Calculated properties

compound & space group & case & measured & method & remark & band gap calculated with the PBEsol functional [eV] \\
\hline
Co2O2(SO4)·2H2O & I-4, No. 82 & compare: mixture & - & DFT-PBEsol & - & 1.30 \\
BiCuOTe & P4/nmm, No. 129 & compare: mixture & band gap = 0.4 eV (optical measurement) & DFT-PBEsol & - & 0.00 \\
Li4Fe2Ti2O9 (lithium iron titanium oxide) & Cmmm, No. 65 & compare: mixture & - & DFT-PBEsol & - & 0.62 \\
Sr3CaHfO6 & R-3c & compare: mixture & - & DFT-PBEsol & - & 3.88 \\
NaTiO(BO3) & P-6c2 & compare: mixture & - & DFT-PBEsol & - & 3.00 \\
NaPbF3 (sodium lead fluoride) & R3c, No. 161 & compare: mixture & - & DFT-PBEsol & - & 4.26 \\
pyrochlore Y2Ti2O7 & - & compare: structure & - & DFT-PBEsol & - & 2.86 \\
SmGaSb2 & C2221 & compare: mixture & - & DFT-PBEsol & 4f levels left out & 0.00 \\
LuCrO3 (lutetium chromium oxide) & Pnma, No. 62 & compare: elements & - & DFT-PBEsol & - & 1.35 \\
Sc3Pt3AlSi2 (scandium platinum aluminum silicide) & P-62m, No. 189 & compare: mixture & - & DFT-PBEsol & - & 0.00 \\
HfCo3B2 (hafnium cobalt boride) & P6/mmm, No. 191 & compare: mixture & - & DFT-PBEsol & - & 0.00 \\
LaPtGe (lanthanum platinum germanide) & I41md, No. 109 & compare: elements & band gap = 0 eV (tI12 (LaPtSi type), a metal, no gap) & DFT-PBEsol & - & 0.00 \\